Calculated properties

In the lab, ZrN (Fm-3m) shows a = 4.56 Å (cubic, 298 K) and a density of 7.09 g/cm³ (cubic, 298 K). We ran DFT-PBEsol on B1 zirconium(III) nitride and found that its lattice constant a is 4.554 Å, its density is 7.400 g/cm³ and its mean distance to the nearest neighbour is 2.277 Å.
When Sc2GaN3 in #164 (-1% biaxial strain in the (0001) plane) is calculated with DFT-PBEsol, the static dielectric constant is 43.4.
We ran SevenNet-0 (machine-learned potential) on LaTiAl2O6 in P-3m1 and found that its lowest optical phonon at the zone centre (negative if imaginary) is 95.77 cm⁻¹.
When GaB7N8 in #44 (at 1.5 GPa) is calculated with r2SCAN+D3(BJ), the hole mass (harmonic mean over directions) is 0.790 m_e.
In the lab, CoGa3 (P42/mnm) shows a volume of 15.64 Å³/atom (diffraction). When CoGa3 in #136 is calculated with DFT-PBE, the volume is 16.0 Å³ per atom.
Experimentally, unstrained BaVSe3 (P63/mmc) has a = 6.999, c = 5.862 Å (diffraction). When hexagonal BaVSe3 (-1.5% biaxial strain in the (0001) plane) is calculated with DFT-PBE, the lattice constant a is 6.911 Å, the lattice constant c is 6.064 Å, the density is 5.630 g/cm³, the mean distance to the nearest neighbour is 2.708 Å, the shortest distance from Ba to its first shell of neighbours is 3.455 Å and the longest distance from Ba to its first shell of neighbours is 3.619 Å.
When BaTi3O6 in #123 (at 3 GPa) is calculated with DFT-PBE, the change in volume is -1.702 %.
When ScAlN2 in P4/mmm (+2% biaxial strain in the (001) plane, other dimensions held) is calculated with r2SCAN0, the calculated band gap is 2.97 eV.